Computed values

With r2SCAN+rVV10, we obtain for ordered Hf0.5Zr0.5Cl3 (P312) a mean density of states in a window of roughly ±0.2 eV centred on EF of 0.833 states/eV per atom.

Calculations on AgBa2Sb (Fm-3m) with MACE-MPA-0 (machine-learned potential) yield a lowest zone-center optical phonon frequency (negative if imaginary) of 58.33 cm^-1.

With PBE, we obtain for CoRuAl2 (P4/mmm) a formation energy from the elements of -0.60 eV per atom.

With PBEsol, we obtain for Ag2TaRu (Imm2) (at 3 GPa) a mean density of states in a window of roughly ±0.2 eV centred on EF of 0.526 states/eV per atom and a Fermi-surface average of vF of 3.933 10⁵ m/s.

Calculations on ordered Ge0.75Si0.25 (R3m) ((10-10) biaxial strain, ε = -3%) with PW91 (remark: without LO-TO splitting) yield a highest-frequency Γ mode without LO–TO splitting of 403 cm^-1.

Calculations on CoAl (P213) with PBEsol yield a volume of 11.7 Å3/atom.

With r²SCAN, we obtain for BiIn2Al2As2Sb (Pmm2) (uniaxial [010] strain of -1%) a strain energy Es of 0.751 meV per atom and a stress along the uniaxial loading direction (positive for tension) of -0.803 GPa.

Calculations on AuAgCd6 (R-3m) with PET-OMAD-S (machine-learned potential) yield a formation energy from the elements of -0.05 eV per atom.

Calculations on a sheet of Ge2Sb2S5 (on the lattice of Ge2Al2S5) with PBE yield a work function Φ of 4.62 eV.

Calculations on Ru2LaNaO6 (P4/mmm) with PBE yield a theoretical density of 6.298 g/cc, a ⟨dNN⟩ of 2.101 Å, a unit-cell parameter a of 3.970 Å, a cell length c of 7.698 Å and an avg. NN distance at the Na site (12 neighbors) of 2.869 Å.

Calculations on GaInNAs (Pmm2) (biaxially strained by -3% in the (100) plane, cell otherwise fixed) with PBEsol yield a mean density of states in a window of roughly ±0.2 eV centred on EF of 0.193 states/eV per atom, a Fermi-surface average of vF of 4.424 10⁵ m/s and a mean biaxial stress (tension positive) of -7.628 GPa.

Calculations on ordered Ge0.375Si0.625 (Amm2) (uniaxial [010] strain of -0.8%) with LDA yield a d_max from Si to its first coordination shell of 2.381 Å and a mean strain normal to the load axis of 0.168 %.

With PBE+U, we obtain for In3PtGdMg (Pmma) a unit-cell parameter a of 8.439 Å, a cell length b of 4.331 Å and a cell length c of 7.478 Å.

Calculations on a nanosheet of ordered InSe0.5S0.5 with PBE (remark: doubtful) yield an ionization potential (IP) of 6.16 eV.

Calculations on chromium disilicide (CrSi2) (P6422) (uniaxial ε_[0001] = +2.4%, ε⊥ = 0) with HSE06 yield a computed bandgap of 1.43 eV. Measurements on unstrained CrSi2 (C40, P6222) find a band gap of 0.35 eV (single crystal).

With PBEsol, we obtain for dhcp aluminum (biaxially strained by +3% in the (0001) plane, cell otherwise fixed) (remark: without LO-TO splitting) a highest-frequency Γ mode without LO–TO splitting of 303 cm^-1.

With PBEsol, we obtain for epsilon-SnAg3 ((010) biaxial strain, ε = +3%) a unit-cell parameter a of 4.930 Å, a cell length b of 5.771 Å, a cell length c of 5.278 Å, a theoretical density of 9.783 g/cc, a ⟨dNN⟩ of 2.881 Å and a distance from tin to the closest atom in its first coordination shell of 2.887 Å. Experiment gives SnAg3 (Pmmn) a = 2.99, c = 4.81 Å (on the paper's own axes). Experiment gives unstrained SnAg3 (Cu3Ti type (oP8), Pmmn) a density of 9.93 g/cm³.

Calculations on AlGaIn2Sb4 (Pmm2) ((001) biaxial strain, ε = +1%) with revTPSS yield a computed smallest direct gap of 0.261 eV.

Calculations on Ni3Pt2Ge2Si3 (P3m1) (at 12 GPa) with r²SCAN yield a unit-cell parameter a of 3.563 Å, a cell length c of 12.77 Å, a theoretical density of 9.411 g/cc, a ⟨dNN⟩ of 2.344 Å, a distance from silicon to the closest atom in its first coordination shell of 2.308 Å and a d_max from Si to its first coordination shell of 2.589 Å.

Calculations on L12 NiFe3 (uniaxial [001] strain of -1%) with PBE yield a magnetization M of 1.71 μB per atom.

With PBEsol, we obtain for wurtzite gallium(III) phosphide (P63mc) (uniaxial [11-20] strain of +1.6%) a unit-cell parameter a of 3.832 Å, a cell length c of 6.301 Å, a theoretical density of 4.130 g/cc, a ⟨dNN⟩ of 2.352 Å, a distance from phosphorus to the closest atom in its first coordination shell of 2.352 Å and a d_max from P to its first coordination shell of 2.364 Å. In experiments on GaP (P63mc), a = 3.839, c = 6.34 Å (nanostructure, powder X-ray diffraction). In experiments on unstrained GaP (zincblende, F-43m), the density is 4.13 g/cm³ (300 K).

Calculations on orthorhombic strontium hydride with PBEsol yield a theoretical density of 3.471 g/cc, a ⟨dNN⟩ of 2.449 Å, a unit-cell parameter a of 6.247 Å, a cell length b of 3.813 Å, a cell length c of 7.201 Å and an avg. NN distance at the Sr site (9 neighbors) of 2.558 Å. In experiments on it, the density is 3.27 g/cm³ (distorted PbCl2 type) and a = 6.361, b = 3.857, c = 7.303 Å (293 K, diffraction, on the paper's own axes).

Calculations on Gd4ScRu24 (I-43m) with PBE+U yield a volume of 15.8 Å3/atom.

Calculations on Ge2In2O5 (P-3m1) with r²SCAN yield a directional harmonic mean hole mass ⟨1/mh*⟩⁻¹ of 1.239 m_e.